Computed values

Crystal; Space group; System; Method; Remark; Result; experimental value
CSi3; R-3m; -; TPSS; -; D(E) averaged from about 0.4 eV below to about 0.4 eV above E_F 0.157 states/eV per atom; -
Al3Cu2 (101) surface; I4/mmm; 5.4 Å film; GGA-PBEsol; -; E_vac − E_F 4.37 eV; -
niobium oxide arsenate; P4/nmm; -; GGA-PBE; -; B_0 78 GPa; -
Si2GeC; P-4m2; -; GGA-PBEsol; -; "crystal density 3.918 g/cm³; average nearest-neighbor distance ⟨d_NN⟩ 2.062 Å; average distance from C to its 4 nearest neighbors 1.979 Å; average distance from Ge to its 4 nearest neighbors 2.311 Å"; -
Zr2TaTiSi8; Cm; -; revPBE; doubtful: it includes the strain energy of another functional's geometry; energy relative to the composition-weighted average of ZrTiSi4 and ZrTaSi4 in their Amm2 forms -4.422 meV/atom; -
FeB-type TiSi; Pnma; -; DFT-LDA; -; enthalpy of formation -0.86 eV/atom; formation enthalpy -39.2 kcal/mol (orthorhombic)
CHfMoN (11-20) surface; P3m1; 8.9 Å film; GGA-PBEsol; -; E_vac − E_F 4.08 eV; -
GeSiTi2 (100) surface; Pmn21; 5.5 Å film; DFT-LDA; -; E_vac − E_F 4.31 eV; -
GeNiPdSi (100) surface; Pmn21; 6.8 Å film; GGA-PBE; -; "average nearest-neighbor distance ⟨d_NN⟩ 2.344 Å; distance between the top and bottom atomic planes of the slab 5.150 Å; minimum interatomic distance 2.279 Å"; -
In5GaAs5Sb; P3m1; neutral Ga vacancy, 48-atom cell; GGA-PBEsol; -; "average nearest-neighbor outward relaxation at the defect site -0.147 Å; largest atomic shift in the host crystal 0.686 Å"; -
vacancy-ordered double perovskite rubidium hexachlorostannate; Fm-3m; -; SevenNet-l3i5 (machine-learned potential); -; mean atomic volume 31.5 Å^3/atom; volume 28.94 Å³/atom (diffraction)
AuPt3; C2/c; -; GGA-PBE; -; D(E) averaged from about 0.2 eV below to about 0.2 eV above E_F 1.323 states/eV per atom; -